First-principles data

| crystal | space group | case | experiment | functional | remark | result |
|---|---|---|---|---|---|---|
| Ir3Co7 | P3m1 | - | - | DFT-LDA | - | density of electronic states g(E) within roughly 0.2 eV on either side of the Fermi level 1.110 states/eV per atom; spin polarization near EF -15.55 %; largest single-site spin moment (m_max) 1.596 Bohr magnetons |
| PdNi3Ge4 | Pm | - | - | DFT-LDA | - | formation enthalpy -0.36 eV/atom |
| rutile-type NiF2 | - | -0.8% biaxial strain in the (001) plane | unstrained NiF2 (P42/mnm): volume 11.11 Å³/atom (diffraction) | DFT (PBEsol) | - | V/N 10.8 A^3/atom |
| Y6SiC2Pb | P4/mmm | - | - | PET-OMAD-S (machine-learned potential) | - | V/N 22.2 A^3/atom |
| zinc-blende GaSb | F-43m | +3% uniaxial strain along [111] | - | DFT (PBE) | - | lowest q = 0 optical phonon frequency ν_opt (minus sign if imaginary) 201.9 cm-1 |
| famatinite-type Cu3AsSe4 | - | +2% biaxial strain in the (001) plane | - | DFT-LDA | - | V/N 20.7 A^3/atom |
| MgZnO2 | R-3m | -0.75% biaxial strain in the (0001) plane | - | DFT (PBEsol) | - | V/N 9.6 A^3/atom |
| zincblende TaC | - | - | TaC (Fm-3m): volume 11.04 Å³/atom (diffraction) | DFT (PBEsol) | - | V/N 13.8 A^3/atom |
| Ge3Si13 | Pm | +1.5% biaxial strain in the (001) plane | - | DFT (PBEsol) | - | direction-averaged hole mass mh (harmonic mean) 0.190 m_0 |
| PbReO3 | P63mc | - | - | MACE-MPA-0 (machine-learned potential) | doubtful: it relaxed to a cell whose proportions differ from the given one's by over 8% | elastic constant C44 10.11 GPa; isotropic Poisson ratio (VRH) 0.355; aggregate compressional wave velocity VP 2.814 km/s; transverse elastic wave velocity in the polycrystal 1.335 km/s; θD from elastic constants 178.7 K |
| Bi2S3 | - | freestanding sheet, -1% biaxial strain in its plane | - | r2SCAN meta-GGA | - | mean nearest-neighbor separation 2.773 Å; out-of-plane distance between the outermost atoms 6.681 Å; shortest S–neighbor distance in the first coordination shell 2.721 Å; longest center-to-vertex distance in the S coordination polyhedron 2.979 Å |
| Ag3PS3 | R3c | - | - | PET-OMat-S (machine-learned potential) | - | formation enthalpy -0.11 eV/atom |
| BiGaSe2Te | - | freestanding sheet, on the lattice of BiSbSe2Te | - | DFT (PBEsol) | - | mean nearest-neighbor separation 2.713 Å; out-of-plane distance between the outermost atoms 6.714 Å; average of the 6 shortest interatomic distances from the Ga site 2.816 Å |
| NaRu3Si2 | P6/mmm | - | - | DFT (PBEsol) | - | net magnetic moment μ 0.23 μB/atom |
| TiNbO4 | Pca21 | - | - | DFT (PBEsol) | doubtful: it includes the strain energy of another functional's geometry | formation enthalpy -3.00 eV/atom |
| HfSnO4 | Pnc2 | - | - | LDA+U | - | me* 0.43 m_0 |